Calculated properties

[DFT-LDA] NbSiAs [P4/nmm], (100) surface, 10.4 Å film (remark: doubtful: it includes the strain energy of another functional's geometry): surface formation energy = 2.18 J m⁻²
[DFT-LDA] InGaAlAs3 [Imm2, #44] (remark: doubtful: it includes the strain energy of another functional's geometry): enthalpy of formation = -0.34 eV atom⁻¹
[DFT (PBE)] ordered Cd0.5Zn0.5O [Pmm2, #25], neutral O self-interstitial, +1% biaxial strain in the (100) plane of the ordered structure, 32-atom supercell, referenced to the pure elements: energy of formation = 1.16 eV
[optB88-vdW] ordered W0.5Mo0.5Se2 [P-6m2, #187], neutral W-on-Mo antisite defect, referenced to the elemental phases, 24 atoms per supercell, biaxial ε∥ = +0.75% in (0001) (remark: doubtful: it includes the strain energy of another functional's geometry): energy of formation = 0.47 eV
[DFT-LDA] In4NPAs2 [P1, #1] (remark: doubtful: the average over energy may be far from the value at the Fermi level itself, and can even change the other way): mean density of states in a window of roughly ±0.4 eV centred on EF = 0.109 states/eV per atom
[PBEsol+D3] CdCl2 (cadmium chloride) [R-3m, #166], two-dimensional (2D) nanosheet, 1L: enthalpy of formation = -1.19 eV atom⁻¹
[DFT (PBE)] fluorite-type CoSi2 [Fm-3m], (111) surface, 15.3 Å film: mean density of states in a window of roughly ±0.2 eV centred on EF = 0.465 states/eV per atom
[DFT (PBE)] (010) Sc3InAlN5 surface [Imm2, #44], 9.0 Å thick layer: electron affinity (EA) = 2.81 eV
[r2SCAN+rVV10] Pt3SeS5 [R3, #146], two-dimensional (2D) nanosheet, 1L (remark: doubtful): VBM depth below vacuum = 6.67 eV
[PBE0@PBE] Al2Si2O7 [C2/c], (001) surface, 8.8 Å film: calculated min. direct gap = 7.249 eV
[DFT (PBEsol)] Cu2ZnSnSTe3 [P1, #1]: mean density of states in a window of roughly ±0.4 eV centred on EF = 0.126 states/eV per atom
[DFT (PBEsol)] (010) PdNi3 surface [P21/m, #11], 5.4 Å thick layer: net magnetization = 0.62 μB per atom
[DFT (PBE)] (10-11) Co6MoSi6 surface [P6/mmm, #191], 3.7 Å thick layer: mean density of states in a window of roughly ±0.2 eV centred on EF = 1.101 states/eV per atom
[DFT (PBEsol)] B2 HfCo [Pm-3m, #221]: cell parameter a = 3.112 Å, volumetric mass density = 13.08 g/cm^3, average nearest-neighbor distance ⟨dNN⟩ = 2.695 Å, minimum nearest-neighbour distance = 2.695 Å [experiment: a = 3.164 Å (diffraction)]
[PET-OMat-S (machine-learned potential)] (001) orthorhombic dicobalt phosphide surface, 6.5 Å thick layer: surface formation energy = 1.82 J m⁻²
[DFT (PBE)] InVO4 [Cmcm]: calculated widest DOS gap near the Fermi level EF = 2.960 eV, calculated energy separation between the highest filled and lowest empty states = 2.960 eV
[DFT-LDA] Y3Sc3FeP2 [Amm2, #38]: volume = 19.6 Å^3/atom
[HSE03] Ba2ZrTiO6 [P4mm], As substituting for O (next to 1 Ti), 1 in 24: calculated widest DOS gap near the Fermi level EF = 1.293 eV, calculated energy separation between the highest filled and lowest empty states = 0.000 eV, total magnetic moment per cell = 1 Bohr magnetons, largest on-site spin moment = 0.336 Bohr magnetons [experiment: undoped Ba2ZrTiO6 (alloy, Pm-3m): band gap 3.3 eV (diffuse reflectance)]
[PET-OMat-S (machine-learned potential)] NbWGeSi3 [Pm, #6], neutral Ge-on-Si antisite defect (next to 4 Ge, 3 Nb, 1 Si and 2 W), 24-atom supercell, referenced to the pure elements: energy of formation = 0.45 eV
[DFT (PBE)] zirconium carbosulfide MAX phase: mean density of states in a window of roughly ±0.4 eV centred on EF = 0.215 states/eV per atom
[r2SCAN+rVV10] HfTa2C3 [Immm], (001) surface, 14.4 Å film (remark: doubtful: it includes the strain energy of another functional's geometry): surface formation energy = 4.14 J m⁻²
[DFT-LDA] NbP (niobium phosphide) [P-6m2, #187]: average electron speed at the Fermi level = 3.115 10⁵ m/s
[DFT-LDA] O3-NaTiO2: mean density of states in a window of roughly ±0.4 eV centred on EF = 0.500 states/eV per atom
[HSE06@PBE] α-SnSe [Pnma] (remark: doubtful): calculated bandgap = 1.21 eV [experiment: band gap 0.88 eV (polycrystal, 95% dense, UV-Vis-NIR reflectance)]